{"formula": "cubic ScB₁₂", "xc": "r2SCAN meta-GGA", "magnetic moment [μB/atom]": 0.0}
{"formula": "monoclinic TcNa₃O₂N₂", "sg": "C2, No. 5", "xc": "r2SCAN+rVV10", "magnetic moment [μB/atom]": 0.0}
{"formula": "tetragonal Ga₂Te₅", "sg": "I4/m, No. 87", "xc": "r2SCAN+rVV10", "static dielectric constant": 22}
{"formula": "Li3HSe", "sg": "P63/mmc", "xc": "r2SCAN+rVV10", "density [g/cm³]": 2.75, "energy above competing phases [meV/atom]": 57, "cohesive energy [eV/atom]": 2.97}
{"formula": "monoclinic Rb₂OHBr", "sg": "P2₁/m, No. 11", "xc": "r2SCAN+rVV10", "density [g/cm³]": 3.49, "energy above competing phases [meV/atom]": 9, "cohesive energy [eV/atom]": 3.32}
{"formula": "K3Au3P2", "sg": "R-3m", "xc": "r2SCAN+rVV10", "volume [Å³/atom]": 26}
{"formula": "tetragonal PtLu₅Te₄", "sg": "I4/m, No. 87", "xc": "r2SCAN+rVV10", "formation energy [eV/atom]": -1.3}
{"formula": "rhombohedral Be₃Ni₅Si₄", "sg": "R3̄m, No. 166", "xc": "r2SCAN meta-GGA", "volume [Å³/atom]": 11}
{"formula": "trigonal Na₃ScB₂O₆", "sg": "P3̄, No. 147", "xc": "r2SCAN meta-GGA", "formation energy [eV/atom]": -2.7}
{"formula": "PO2", "sg": "R3", "case": "no spin", "xc": "HSE06 hybrid DFT", "theoretical band gap [eV]": 6.7}
{"formula": "cubic Rh₃LuH₄", "sg": "Pm3̄m, No. 221", "xc": "DFT (PBE)", "formation energy [eV/atom]": -0.3}
{"formula": "orthorhombic AlSbO₄", "sg": "Pnc2, No. 30", "xc": "r2SCAN meta-GGA", "electron effective mass [m_e]": 0.34}
{"formula": "B3 CaO", "xc": "r2SCAN meta-GGA", "volume [Å³/atom]": 18, "expt.": "CaO (Fm-3m): volume = 13.92 Å³/atom (300 K, diffraction)"}
{"formula": "monoclinic IBrCl", "sg": "P2₁/c, No. 14", "xc": "rev-vdW-DF2", "density [g/cm³]": 4.15, "energy above competing phases [meV/atom]": 40}
{"formula": "cubic Y₃PS₃", "sg": "I4₁32, No. 214", "case": "temperature: 300", "xc": "Boltzmann equation in PET-MAD, on a structure that the potential relaxed and DFT didn't", "share of the lattice thermal conductivity that is tunnelling between modes at 300 K by the Boltzmann equation in a learned potential [%]": 7, "share of the heat-carrying phonons' scattering that is by four-phonon collisions at 300 K by the Boltzmann equation in a learned potential [%]": 3, "free path beyond which half of the heat is carried at 300 K by the Boltzmann equation in a learned potential [nm]": 63.3}
{"formula": "tetragonal Li₂NaAs", "sg": "I4̄m2, No. 119", "xc": "HSE06 hybrid DFT", "theoretical band gap [eV]": 1.7}
{"formula": "orthorhombic TlRbTe₃", "sg": "Imm2, No. 44", "xc": "r2SCAN meta-GGA", "volume [Å³/atom]": 38}
{"formula": "trigonal BiSb₂Te", "sg": "P3̄m1, No. 164", "xc": "r2SCAN meta-GGA", "formation energy [eV/atom]": 0.0}
{"formula": "CaBrCl", "sg": "Pmn21", "xc": "a switching path (energies and Berry phases in r2SCAN+rVV10)", "ideal switching field [MV/cm]": 24.8}
{"formula": "monoclinic KTeO₂F", "sg": "Cc, No. 9", "xc": "r2SCAN meta-GGA", "theoretical band gap [eV]": 3.0}
{"formula": "tetragonal Ca₄LiSb₂N", "sg": "I4̄m2, No. 119", "xc": "r2SCAN, without spin-orbit coupling, averaged at 300 K", "mean hole mass [mₑ]": 0.33}
{"formula": "monoclinic SrSe₂C₂N₂", "sg": "C2/c, No. 15", "xc": "r2SCAN+rVV10", "density [g/cm³]": 3.50, "energy above competing phases [meV/atom]": 264, "cohesive energy [eV/atom]": 5.05}
{"formula": "Ba2Pd2Ge", "sg": "Fdd2", "xc": "r2SCAN meta-GGA", "volume [Å³/atom]": 26}
{"formula": "monoclinic Bi₂O₅Te", "sg": "Cm, No. 8", "xc": "r2SCAN meta-GGA", "electronic permittivity": 5.18}
{"formula": "orthorhombic Mo₂VSiC", "sg": "Cmcm, No. 63", "xc": "r2SCAN meta-GGA", "volume [Å³/atom]": 13}
{"formula": "monoclinic WOBr₃", "sg": "C2/m, No. 12", "xc": "derived from perturbation theory for the dielectric response (r2SCAN)", "largest principal refractive index": 2.83, "largest principal Born charge of W [e]": 11.75}
{"formula": "CaLaRh2P2", "sg": "Imm2", "xc": "DFT (PBEsol)", "logarithmic mean energy of the phonons that couple [meV]": 10.8, "London penetration depth without defects [nm]": 89, "coherence length without defects [nm]": 32, "spread of the superconducting gap over the Fermi surface [%]": 24, "product of λ and the phonons' mean square energy [meV²]": 253}
{"formula": "orthorhombic CdHgAsBr", "sg": "Pmma, No. 51", "xc": "r2SCAN+rVV10", "density [g/cm³]": 6.38, "energy above competing phases [meV/atom]": 27, "cohesive energy [eV/atom]": 2.07}
{"formula": "orthorhombic CdAg₆Sb", "sg": "Pmm2, No. 25", "xc": "DFT (PBEsol)", "rise of the phonon-limited resistivity with temperature at 300 K [% per K]": 0.34}
{"formula": "orthorhombic GaAgBa₂", "sg": "Amm2, No. 38", "xc": "PBEsol with the coupling to phonons", "Sommerfeld coefficient γ [mJ/(mol K²)]": 13.52}
{"formula": "hexagonal ZnCsSb", "sg": "P6₃/mmc, No. 194", "xc": "HSE06 hybrid DFT", "theoretical least direct gap [eV]": 1.23}
{"formula": "WO3", "sg": "P6mm", "xc": "r2SCAN+D4", "volume [Å³/atom]": 15, "expt.": "WO3 (P21/c): volume = 13.22 Å³/atom (diffraction)"}